SevenNet-l3i5 (machine-learned potential) run on CuZn5O6 in P-4m2, #115 (remark: without LO-TO splitting) finished: top optical phonon = 526 cm⁻¹
PET-OMat-S (machine-learned potential) run on PbSiGe2 in Cm, #8 (remark: without LO-TO splitting) finished: top optical phonon = 411 cm⁻¹
r2SCAN+SOC run on YPtSb in F-43m, #216, biaxially strained by -1% in the (001) plane (remark: without LO-TO splitting) finished: top optical phonon = 192 cm⁻¹
AM05 run on MgMn in Pm-3m, #221, keeping the LiMg lattice (remark: without LO-TO splitting) finished: top optical phonon = 232 cm⁻¹
EAM (force field) run on FePd3 in Pmmm, #47 (remark: without LO-TO splitting) finished: top optical phonon = 231 cm⁻¹
GGA-PBE run on Pb2SSe in R-3m, #166, 0.5 GPa (remark: without LO-TO splitting) finished: top optical phonon = 190 cm⁻¹
MACE-MPA-0 (machine-learned potential) run on CoPtNi in P3m1, #156 (remark: without LO-TO splitting) finished: top optical phonon = 248 cm⁻¹
GGA-PBEsol run on CaZnO2 in P-4m2, -0.75% biaxial strain in the (001) plane (remark: without LO-TO splitting) finished: top optical phonon = 477 cm⁻¹
GGA-PBEsol run on fluorite-type CoSi2, +2% equibiaxial strain in (001), other strain components zero (remark: without LO-TO splitting) finished: top optical phonon = 328 cm⁻¹
GGA-PBE run on La2YLuO6 in P3m1, #156 (remark: without LO-TO splitting) finished: top optical phonon = 550 cm⁻¹
SevenNet-0+D3(BJ) (machine-learned potential) run on Sc3AlN4 in P-43m, #215, uniaxial strain ε = +1.5% along [110] (remark: without LO-TO splitting) finished: top optical phonon = 684 cm⁻¹
GGA-PBEsol run on W2MoSi6 in C222, #21, biaxially strained by -2% in the (010) plane (remark: without LO-TO splitting) finished: top optical phonon = 453 cm⁻¹
LDA run on In4As3P in P-43m (remark: doubtful; without LO-TO splitting) finished: top optical phonon = 302 cm⁻¹
Stillinger-Weber (force field) run on HgZnSSe in P3m1, #156, biaxially strained by -0.8% in the (0001) plane (remark: without LO-TO splitting) finished: top optical phonon = 428 cm⁻¹
r²SCAN run on Na2CO3 in C2/m, #12, biaxially strained by +0.75% in the (001) plane (remark: without LO-TO splitting) finished: top optical phonon = 1452 cm⁻¹ [experiment: Na2CO3 (C2/m): highest zone-centre phonon 1425 cm⁻¹ (film, 80 K, infrared absorption)]
GGA-PBEsol run on TiSnS2Se2, atomically thin sheet (remark: without LO-TO splitting) finished: top optical phonon = 343 cm⁻¹
PET-OMat-S (machine-learned potential) run on GeBi2SeTe3 in Imm2, #44 (remark: without LO-TO splitting) finished: top optical phonon = 221 cm⁻¹
GGA-PBE run on CsInHf2O6 in P4/mmm, at 9 GPa (remark: without LO-TO splitting) finished: top optical phonon = 888 cm⁻¹
PET-OMat-S (machine-learned potential) run on Ru2RhNi in Pmmm, #47 (remark: without LO-TO splitting) finished: top optical phonon = 221 cm⁻¹
LDA run on HfIr2 in Fd-3m (remark: without LO-TO splitting) finished: top optical phonon = 279 cm⁻¹
GGA-PBEsol run on ScInAlGaN4 in P2/m, #10 (remark: without LO-TO splitting) finished: top optical phonon = 637 cm⁻¹
PBE+D3(BJ) run on InGaTe2, atomically thin sheet (remark: without LO-TO splitting) finished: top optical phonon = 248 cm⁻¹
AM05 run on ThPdSn in F-43m (remark: without LO-TO splitting) finished: top optical phonon = 140 cm⁻¹
GGA-PBEsol run on ferroelectric NaNO2, uniaxial strain ε = -0.8% along [001] (remark: without LO-TO splitting) finished: top optical phonon = 1344 cm⁻¹ [experiment: unstrained NaNO2 (Imm2): highest zone-centre phonon 1327 cm⁻¹ (powder, Raman)]
PET-OMAD-S (machine-learned potential) run on beta-Y2Si2O7 in C2/m, #12 (remark: without LO-TO splitting) finished: top optical phonon = 1053 cm⁻¹
GGA-PBE run on Ge2AlTaO6 in P4/mmm, #123 (remark: without LO-TO splitting) finished: top optical phonon = 775 cm⁻¹
GGA-PBE run on beta-PbO2, uniaxial strain ε = -3% along [001] (remark: without LO-TO splitting) finished: top optical phonon = 585 cm⁻¹ [experiment: unstrained PbO2 (P42/mnm): highest zone-centre phonon 653 cm⁻¹ (Raman)]
PBE+D3(BJ) run on W3MoS6Te2 in Pm (remark: without LO-TO splitting) finished: top optical phonon = 429 cm⁻¹
GGA-PBEsol run on InGaP2 in P-4m2, #115, keeping the InGaAs2 lattice (remark: without LO-TO splitting) finished: top optical phonon = 291 cm⁻¹ [experiment: unstrained InGaP2 (alloy, F-43m): highest zone-centre phonon 372 cm⁻¹ (infrared transmission)]
PET-OMat-S (machine-learned potential) run on AlP in Pa-3, #205 (remark: without LO-TO splitting) finished: top optical phonon = 428 cm⁻¹
GGA-PBE run on Cs2NaCl3 in P-3m1, #164 (remark: doubtful; without LO-TO splitting) finished: top optical phonon = 363 cm⁻¹
PET-MAD-S 1.6 (machine-learned potential) run on Ga2AlN2Sb in Cm, #8 (remark: without LO-TO splitting) finished: top optical phonon = 739 cm⁻¹